Computed values

GGA-PBEsol predicts that Au2AgBi3In2 (C222) has a volume per atom of 23.6 Å³/atom.

GGA-PBEsol predicts that orthorhombic hafnium monosilicide (Cmcm) (remark: doubtful) has an average Fermi velocity of 5.346 10⁵ m/s.

PET-MAD-S 1.6+D3(BJ) (machine-learned potential) predicts that Cs2Rb2AuBr3 (Cmmm) has a ΔEf of -1.67 eV atom⁻¹.

r2SCAN meta-GGA gives monoclinic Sc6SnSi2Te3 (C2/m) an average bond length from Si to its 6 closest atoms of 2.737 angstrom and an average bond length from Sn to its 6 closest atoms of 2.869 angstrom.

r2SCAN meta-GGA predicts that tetragonal CrMoNi8 (P4/m) has a cell length a of 5.596 angstrom, a c of 3.485 angstrom, a mass per unit volume of 9.396 g/cm3 and a mean NN distance of 2.462 angstrom.

HSE06 hybrid DFT gives Cs2ThBr5I (I4mm) a cell length a of 8.209 angstrom, a c of 11.76 angstrom, a mass per unit volume of 4.292 g/cm3, a mean NN distance of 3.137 angstrom, a minimum first-shell distance around Cs of 4.089 angstrom and a first-shell Cs bond distance (max.) of 4.175 angstrom.

HSE06 hybrid DFT predicts that ScVB4 (Immm) (on the lattice of ScTaB4) has a DOS within ~0.2 eV of EF of 0.175 states/eV per atom.

MACE-MPA-0 (machine-learned potential) predicts that monoclinic AgGaTe2O8 (C2/m) has a volume per atom of 16.1 Å³/atom.

r2SCAN meta-GGA predicts that trigonal Li3Ta2BiO9 (P-3m1) has a hole effective mass mh* harmonically averaged over directions of 1.674 m_e.

TASK gives rhombohedral KGdTe2 (R-3m) (+1.6% uniaxial strain along [0001]) a max. atomic spin moment ms of 6.785 μB.

GGA-PBEsol predicts that tetragonal Rh3Al2In (P4/mmm) has a DOS within ~0.2 eV of EF of 0.290 states/eV per atom, a Voigt–Reuss–Hill shear modulus of 93.10 GPa, a modulus of elasticity (Hill average) of 241.0 GPa, an elastic stiffness constant C11 of 338.1 GPa, an elastic stiffness constant C12 of 103.5 GPa and an elastic stiffness constant C13 of 150.4 GPa.

HSE06 hybrid DFT gives hexagonal TaMoInC (P-6m2) a min. optical phonon freq. at Γ (imag. as negative) of 60.50 cm⁻¹.

rVV10 predicts that trigonal WZrS2Se2 (P3m1) (+0.8% biaxial strain in the (0001) plane) has a DOS within ~0.2 eV of EF of 0.330 states/eV per atom, a strain energy per atom of 1.705 meV atom⁻¹ and an average in-plane normal stress (+ tensile, − compressive) of 1.501 GPa.

HSE06+D3 gives cubic tin(IV) fluoride (I-43m) a min. optical phonon freq. at Γ (imag. as negative) of 55.94 cm⁻¹.

GGA-PBEsol predicts that orthorhombic TiAuB (Cmcm) has a ΔEf of -0.74 eV atom⁻¹.

In the lab, WIr (Pmma) shows a volume of 14.78 Å³/atom (diffraction). PET-OMAD-S (machine-learned potential) predicts that WIr (P4/nmm) has a volume per atom of 14.9 Å³/atom.